BeTl2GeTe4 (I-42m) (I-42m order with 33% unlike pairs) was studied in PET-MAD-S 1.6 (machine-learned potential), where its formation enthalpy equals -0.3 eV atom⁻¹.
Within optB88-vdW, T′-lanthanum cuprate (+0.8% biaxial strain in the (100) plane) is found to have a DOS near EF (about ±0.2 eV) of 0.161 states/eV per atom.
Pb2CuWO6 (C2/m) was studied in MS2, where its largest single-site spin moment (m_max) equals 0.726 μB.
ZnMoF6 (R-3) was studied in PBEsol, where its reflectivity at 589 nm equals 6.359 %, its index of refraction n for 589 nm light equals 1.674 and its index of refraction n for 193 nm light equals 1.547.
Within PET-OMat-S (machine-learned potential), AlB2-type yttrium disilicide is found to have an atomic volume of 19 Å³/atom. In the lab, it shows a volume of 17.71 Å³/atom (diffraction).
Within DSH, YGeNO2 (I212121) is found to have a calculated direct band gap of 2.983 eV.
Sc2InSe (R3m) was studied in r2SCAN, where its a-axis length equals 3.652 Å, its unit cell dimension c equals 23.54 Å, its density equals 5.200 g/cm3 and its mean distance to the closest neighbouring atom equals 2.776 Å.
Within HSE06+BSE, AlB6N7 (R3) is found to have a binding energy E_bind of the lowest momentum-direct exciton of 0.936 eV, an EX (lowest bright state) of 4.459 eV and a RI at 589 nm (incl. excitons) of 2.087.
Within r2SCAN, BaOsGeO6 (P312) is found to have an atomic volume of 14 Å³/atom.
Ta2Co7 (C2/m) was studied in PBEsol (remark: doubtful: it relaxed to a cell whose proportions differ from the given one's by over 8%; without LO-TO splitting), where its top zone-centre optical mode equals 419 cm-1.
An isolated sheet of ZrSnSe4 (+0.5% biaxial strain in its plane) was studied in LDA, where its DOS near EF (about ±0.2 eV) equals 0.232 states/eV per atom.
C28H32CdO9 (C2) (at 1.5 GPa) was studied in r2SCAN+D3(BJ), where its a-axis length equals 29.14 Å, its length of lattice vector b equals 5.430 Å, its unit cell dimension c equals 7.470 Å, its density equals 1.761 g/cm3, its mean distance to the closest neighbouring atom equals 1.145 Å and its shortest bond length from Cd to its first coordination sphere equals 2.227 Å. When C28H32CdO9 (C2) is measured, a = 28.998, b = 5.76, c = 8.162 Å (295 K, X-ray diffraction, on the paper's own axes).